First-principles data

| compound | symmetry | case | method | remark | result | observed |
|---|---|---|---|---|---|---|
| CdCaOSe | P63mc | - | GGA-PBEsol | - | cell volume per atom 20 Å^3/atom | - |
| AlB2N3 | I-4m2 | P = 6 GPa | GGA-PBEsol | without LO-TO splitting | highest-frequency Γ mode without LO–TO splitting 1124 cm^-1 | - |
| PtLuP | P-6m2 | - | HSE | - | cell volume per atom 18 Å^3/atom | - |
| AlCd2Ca3 | P4/mmm | - | GGA-PBEsol | - | lowest optical phonon frequency at Γ (imaginary shown as negative) 66.50 cm^-1 | - |
| HgMgS2 | R-3m | - | SevenNet-0 (machine-learned potential) | - | lowest optical phonon frequency at Γ (imaginary shown as negative) 76.05 cm^-1 | - |
| Pb3SnBa2O6 | P1 | - | GGA-PBEsol | - | ΔEf -1.7 eV atom⁻¹ | - |
| KAgAlF6 | C2 | - | r²SCAN | - | ΔEf -2.8 eV atom⁻¹ | - |
| zinc-blende ZnS | F-43m | +1% uniaxial strain along [110] | r²SCAN | - | directionally averaged lattice thermal conductivity κL at 300 K 33.53 W/(m K); average κL at 300 K (isotopically pure) 37.43 W/(m K) | unstrained ZnS (F-43m): thermal conductivity = 18.6 W/(m K) (polycrystal, 99.99% dense, 300 K, steady-state longitudinal heat flow) |
| CdHgC4N4S4 | I-4 | - | r²SCAN | - | lowest optical phonon frequency at Γ (imaginary shown as negative) 28.89 cm^-1; mean high-frequency relative permittivity 3.424; n_avg (long-wavelength limit, mean over directions) 1.850; optical anisotropy Δn (ne − no) -0.208 | refractive index = 1.728 (at 1060 nm, along c, 300 K) |
| Na2CaGeCl6 | R3 | at 1 GPa | HSEsol | - | theoretical E_gap 5.0 eV | - |
| Be2MgAs2 | P-3m1 | - | PET-OMAD-S (machine-learned potential) | without LO-TO splitting | highest-frequency Γ mode without LO–TO splitting 465 cm^-1 | - |
| W2ScB4 | Immm | - | PET-OMAD-S (machine-learned potential) | - | cell volume per atom 10 Å^3/atom | - |